In experiments on Ge (Fd-3m), the volume is 22.64 Å³/atom (298 K, diffraction).
Task: estimate the GGA-PBE result for α-germanium.
Answer: volume 24 Å³/atom

Task: estimate the GGA-PBEsol result for rhombohedral ordered Ga0.5Al0.5N in R-3m.
Answer: theoretical density 5.856 g/cm³, average nearest-neighbor distance 2.054 Å, a-axis lattice constant 2.924 Å, c-axis lattice parameter 14.33 Å and Ga-site bond length averaged over the 6 nearest neighbours 2.097 Å

Experimentally, unstrained ZnTe (F-43m) has a band gap of 2.26 eV.
Q: What does HSE06@PBE give for ZnTe in F-43m (+1% uniaxial strain along [111])?
A: The calculated band gap is 2.1 eV.

Q: What does DFT-LDA give for cubic Ba (barium) in Im-3m (-2.4% uniaxial strain along [111])?
A: The in-plane ρλ product is 19.41 10⁻¹⁶ Ω m², the ρ_0λ along c is 20.32 10⁻¹⁶ Ω m², the energy difference ΔE with respect to the unstrained lattice is 3.543 meV/atom and the applied uniaxial stress (σ > 0 for tension) is -0.921 GPa.

Task: estimate the GGA-PBEsol result for cristobalite-type boron arsenate (at 2.5 GPa).
Answer: calculated band gap 4.5 eV

Q: What does GGA-PBEsol give for antifluorite lithium sulfide (+3% biaxial strain in the (110) plane) (remark: doubtful)?
A: The average nearest-neighbor distance is 2.458 Å, the minimum first-shell coordination distance d_min of Li is 2.458 Å and the maximum first-shell bond length around lithium is 2.513 Å.

When unstrained AlAs (zincblende, F-43m) is measured, the band gap is 2.13 eV (300 K).
Q: What does r2SCAN meta-GGA give for zinc-blende aluminum arsenide in F-43m (-0.75% biaxial strain in the (001) plane)?
A: The calculated band gap is 1.7 eV.

Measurements on SrS (Fm-3m) at ambient pressure find a zone-centre TO phonon of 185 cm⁻¹.
Task: estimate the GGA-PBEsol result for rock-salt strontium sulfide (at 2 GPa) (remark: without LO-TO splitting).
Answer: highest optical phonon frequency at Γ 199 1/cm